Computed values

With MACE-MPA-0 (machine-learned potential), we obtain for ordered Sn0.5Si0.5C in #115 (+1.5% equibiaxial strain in (110)) (remark: without LO-TO splitting) a maximum zone-center phonon frequency (no LO-TO splitting) of 623 cm⁻¹.

Calculations on titanium(IV) oxide in #62 (-4.5% biaxial (001) strain at constant perpendicular cell length) with PBEsol (remark: without LO-TO splitting) yield a maximum zone-center phonon frequency (no LO-TO splitting) of 977 cm⁻¹. In experiments on unstrained TiO2 (rutile, P42/mnm), the highest zone-centre phonon is 826 cm⁻¹ (Raman).

With MACE-MPA-0 (machine-learned potential), we obtain for ZrEuO2Cl2 in #99 (remark: without LO-TO splitting) a maximum zone-center phonon frequency (no LO-TO splitting) of 509 cm⁻¹.

With MACE-MPA-0 (machine-learned potential), we obtain for AlTlIn2Sb4 in #115 (remark: without LO-TO splitting) a maximum zone-center phonon frequency (no LO-TO splitting) of 275 cm⁻¹.